Computed values

We ran r2SCAN+rVV10, harmonic on Tl3PrS3 (space group R-3) and found that its minimum optical phonon frequency at q = 0 (r2SCAN, imaginary given as negative) is 31 cm^-1, its maximum Γ-point phonon frequency ω_max (r²SCAN, no non-analytic term correction) is 283 cm^-1, its r2SCAN frequency of the softest cell-doubling mode (imaginary shown as negative) is 21 cm^-1, its r2SCAN imaginary soft-mode frequency (most negative value, 0 if none) is 0 cm^-1, its r²SCAN maximum phonon frequency ω_max is 293 cm^-1 and its ⟨ω_ph⟩ (r2SCAN) is 122 cm^-1.
When Na3Si3N5 (space group P-1) is calculated with r²SCAN, the largest principal value of the r2SCAN BTE lattice thermal conductivity tensor at 300 K is 9.03 W m⁻¹ K⁻¹.
We ran r²SCAN on the (10-10) surface plane of Hf3Sn (space group P63/mmc) and found that its surface energy per unit area is 1.56 J m-2.
We ran r²SCAN on LiHo4Al3 (space group I4/mmm) and found that its ΔH_f is -0.38 eV atom⁻¹.
We ran r²SCAN on chalcopyrite silver selenogallate and found that its largest principal value of the r2SCAN BTE lattice thermal conductivity tensor at 300 K is 0.87 W m⁻¹ K⁻¹.
When ZrTi3N4 (space group Cmmm) (gap: HSE06) is calculated with an index that was given by hand (remark: with an index that was given by hand), the reticle-induced offset in best focus between two pitches is 7.4 nm, the thickness needed to block 193 nm light to OD 3 is 59 nm, the dense L/S contrast of the mask is 99.2 %, the film RI at 193 nm is 2.62 and the film extinction coefficient at 193 nm is 1.74.
We ran r2SCAN, static, by perturbation theory on (C4H3O2N2F)(C2H3OF3) (space group P21) and found that its largest zero-frequency second-harmonic coefficient d for co-polarized fields is 0.75 pm/V and its powder-averaged static SHG coefficient is 0.439 pm/V.
When V3C (space group C2221) is calculated with r²SCAN, the calculated E_gap is 0.00 eV.
We ran r²SCAN on HfRh2 (space group Cmmm) and found that its ρ is 13.54 g/cm³, its formation energy with respect to competing phases is 6 meV/atom, its cohesive energy is 6.63 eV atom⁻¹ and its D(E_F) is 0.58 per eV per atom.
We ran r2SCAN, for the best-conducting or the mean polarisation on LaGeSb (space group Cmcm) (remark: above a zero of ε1 at 2.40 eV that is too damped to count) and found that its lowest plasmon excitation energy (polarization-averaged or polarized along the best-conducting direction) is 14.36 eV.
When CdMnGa4S8 (space group P-4) is calculated with r2SCAN+rVV10, the max. atomic moment is 4.21 μ_B, the magnetization is 0.00 T and the energy advantage of parallel spin alignment over the best alternative arrangement is -5 meV per magnetic atom.
When potassium heptafluoroprotactinate(V) (space group C2/c) is calculated with r2SCAN+rVV10, the magnetization M is 0.00 μB per atom.
When ZrMo2Al4 (space group I4/mmm) is calculated with isotropic Eliashberg theory in r2SCAN, the superconducting transition temperature from isotropic Eliashberg theory is 0.0 K.
We ran r²SCAN on CaCu3Ga2 (space group P6/mmm) and found that its bulk modulus B is 93 GPa.
When Zn4Te3Se (space group R3m) is calculated with r²SCAN, the a-axis lattice thermal conductivity at 300 K (r2SCAN, phonon BTE) is 10.22 W m⁻¹ K⁻¹, the lattice thermal conductivity along the b axis at 300 K (BTE, r2SCAN) is 10.22 W m⁻¹ K⁻¹, the c-axis lattice thermal conductivity at 300 K from the Boltzmann transport equation with r2SCAN is 9.28 W m⁻¹ K⁻¹, the phonon mean free path at 50% cumulative lattice thermal conductivity at 300 K (BTE, r2SCAN) is 127.6 nm, the isotopically pure average lattice thermal conductivity at 300 K (r2SCAN, BTE) is 10.25 W m⁻¹ K⁻¹ and the proportion of heat-carrying phonon scattering due to four-phonon interactions in an r2SCAN BTE calculation at 300 K is 16.0 %.
When Ni6AlTe2 (space group I4mm) is calculated with r2SCAN+rVV10, the V/N is 14.2 Å³ per atom.
We ran r2SCAN+rVV10 on AgZn2InTe4 (space group I-42m) (remark: without LO-TO splitting) and found that its highest-frequency Γ mode without LO–TO splitting is 181 cm^-1.
We ran r²SCAN on ZnBeO2 (space group Pna21) (temperature: 300) and found that its largest principal value of the r2SCAN BTE lattice thermal conductivity tensor at 300 K is 23.97 W m⁻¹ K⁻¹, its isotopically pure average lattice thermal conductivity at 300 K (r2SCAN, BTE) is 24.07 W m⁻¹ K⁻¹, its proportion of heat-carrying phonon scattering due to four-phonon interactions in an r2SCAN BTE calculation at 300 K is 4.0 %, its phonon mean free path at 50% cumulative lattice thermal conductivity at 300 K (BTE, r2SCAN) is 199.4 nm, its a-axis lattice thermal conductivity at 300 K (r2SCAN, phonon BTE) is 20.78 W m⁻¹ K⁻¹ and its lattice thermal conductivity along the b axis at 300 K (BTE, r2SCAN) is 23.96 W m⁻¹ K⁻¹.
We ran r²SCAN on Cr3Pt5 (space group Cmmm) and found that its V/N is 14.6 Å³ per atom.
We ran r²SCAN on As2Se5 (space group Fdd2) and found that its magnetization M is 0.00 μB per atom.
In experiments on SrAg2GeS4 (I-42m), the density is 4.688 g/cm³ (tetragonal, calculated from X-ray cell). When SrAg2GeS4 (space group I-42m) is calculated with r²SCAN, the ρ is 4.64 g/cm³, the formation energy with respect to competing phases is -21 meV/atom and the cohesive energy is 3.77 eV atom⁻¹.
We ran r²SCAN on Zr3RuO (space group Cmcm) and found that its bulk modulus B is 167 GPa.
We ran r²SCAN on In5Se5Br (space group Pmn21) and found that its calculated Kane parameter E_p for the transition across the lowest direct bandgap is 0.32 eV.
In the lab, Sc3SnB (Pm-3m) shows a volume of 19.10 Å³/atom (diffraction). When Sc3SnB (space group Pm-3m) (compare: elements) is calculated with RPBE, the V_0 (RPBE) is 20.72 Å³ per atom and the formation energy computed using the RPBE functional is -0.595 eV atom⁻¹.